{"formula": "BiSeO", "sg": "I4/mmm", "xc": "PBEsol", "atomic volume [Å^3/atom]": 20}
{"formula": "ThSi2-type BaGe2", "sg": "I41/amd", "lab value": "volume 27.76 Å³/atom (diffraction)", "xc": "WC", "atomic volume [Å^3/atom]": 28}